1. cubic MoW in Fd-3m, #227: GAM V/N 15.8 Å3/atom
2. hexagonal RhTiGe in P6_3/mmc, #194: OFR2 V/N 14.5 Å3/atom
3. monoclinic CdNbI4 in C2/m, #12: rVV10 V/N 34.7 Å3/atom
4. orthorhombic AlGa2AuSc3Ge2 in Amm2, #38: PET-OMAD-S (machine-learned potential) V/N 17.6 Å3/atom
5. 1T-MnSe2 in P-3m1: rVV10 V/N 21.1 Å3/atom; vs experiment: MnSe2 (Pa-3): volume = 22.02 Å³/atom (diffraction)
6. trigonal Al2In4P3Sb3 in P3m1, #156: MACE-MPA-0 (machine-learned potential) V/N 29.1 Å3/atom
7. monoclinic Sc2SrBaSe6 in Cm, #8: optB88-vdW V/N 29.3 Å3/atom
8. γ-AlLiO2: PET-MAD-S 1.6 (machine-learned potential) V/N 10.4 Å3/atom; vs experiment: volume = 10.52 Å³/atom (diffraction)
9. monoclinic Al2CaO4 in P2_1/m, #11: rMS-RPBEl V/N 10.7 Å3/atom; vs experiment: Al2CaO4 (P21/c): volume = 12.76 Å³/atom (diffraction)
10. CoGe in P6/mmm: HSE V/N 13.3 Å3/atom
11. chalcopyrite-type ZnGeP2: PET-OMat-S (machine-learned potential) V/N 20.5 Å3/atom; vs experiment: volume = 20.05 Å³/atom (diffraction)
12. rhombohedral TlHF2 in R-3m, #166: r²SCAN V/N 19.4 Å3/atom
13. tetragonal PdPtFe2 in P4/mmm, #123: GGA-PBEsol V/N 13.3 Å3/atom
14. trigonal GaBNP in P3m1, #156: GGA-PBEsol V/N 11.7 Å3/atom
15. tetragonal InPt2Sc in P4/mmm, #123: optB88-vdW V/N 18.1 Å3/atom
16. ScCuSe2 in C2/m: HSE V/N 21.1 Å3/atom
17. Zn2CdHgS3Se in Pm: GGA-PBEsol V/N 22.7 Å3/atom
18. tetragonal AgLa5 in P4/mmm, #123, ε_biax = +1% in the (110) plane: HSE V/N 35.5 Å3/atom
19. tetragonal Hg3BeS4 in I-42m, #121: MS0 V/N 22.4 Å3/atom
20. tetragonal AlGaSc2N4 in P4/mmm, #123, ε_biax = -1.2% in the (001) plane: HSE V/N 10.1 Å3/atom
21. monoclinic InGaK2O4 in P2/m, #10: GGA-PBEsol V/N 13.2 Å3/atom
22. L12 Ir3Ti: MS-PBEl V/N 14.1 Å3/atom; vs experiment: volume = 14.21 Å³/atom (diffraction)
23. monoclinic SnNa2Cl4F2 in C2/m, #12: r2SCAN+D3(BJ)-ATM V/N 20.8 Å3/atom
24. TiNi2Al9 in P-1: PET-OMat-S (machine-learned potential) V/N 14.8 Å3/atom
25. monoclinic ZnTeO4 in P2/c, #13: HSE V/N 11.2 Å3/atom
26. monoclinic BiCs2YSeS3 in Pm, #6: r²SCAN V/N 30.8 Å3/atom
27. orthorhombic Zr2Lu3YP6 in Amm2, #38: r²SCAN V/N 20.3 Å3/atom
28. orthorhombic Cd3S2Se in Cmc2_1, #36: Stillinger-Weber (force field) V/N 25.8 Å3/atom
29. cubic ZnAg2Mg in Fm-3m, #225: LDA V/N 15.5 Å3/atom; vs experiment: volume = 16.78 Å³/atom (diffraction)
30. tetragonal ScCeSi in I4/mmm, #139: GGA-PBEsol V/N 22.6 Å3/atom; vs experiment: volume = 24.26 Å³/atom (diffraction)
31. Zn2AlGaP2O2 in Pc: r²SCAN V/N 15.6 Å3/atom
32. orthorhombic MgPd3O6 in Cmmm, #65: r²SCAN V/N 11.0 Å3/atom